DFT results

- Co3Cu4Pt in P2/m, No. 10, ε_biax = +1.6% in the (001) plane: r²SCAN atomic volume 12.0 A^3/atom
- SnTe2 in P63mc, No. 186, uniaxial [0001] strain of -1.5%: r2SCAN+D3(BJ) atomic volume 31.4 A^3/atom
- MgLuCu2 in Fm-3m: PET-OMat-S (machine-learned potential) atomic volume 17.5 A^3/atom
- BaCu2P2 in P4/nmm, No. 129: MACE-MPA-0 (machine-learned potential) atomic volume 18.6 A^3/atom
- Cu2SrGeS4 in I-42m: r²SCAN atomic volume 20.4 A^3/atom; vs lab value: Cu2SrGeS4 (P32): volume 20.81 Å³/atom (diffraction)
- AlCoMn2 in F-43m, No. 216: N12 (remark: doubtful) atomic volume 11.1 A^3/atom
- CoNiTiZn in F-43m, No. 216: HSE06 atomic volume 12.1 A^3/atom
- tetragonal rutile O2Sn: AM05 atomic volume 12.2 A^3/atom; vs lab value: volume 11.91 Å³/atom (diffraction)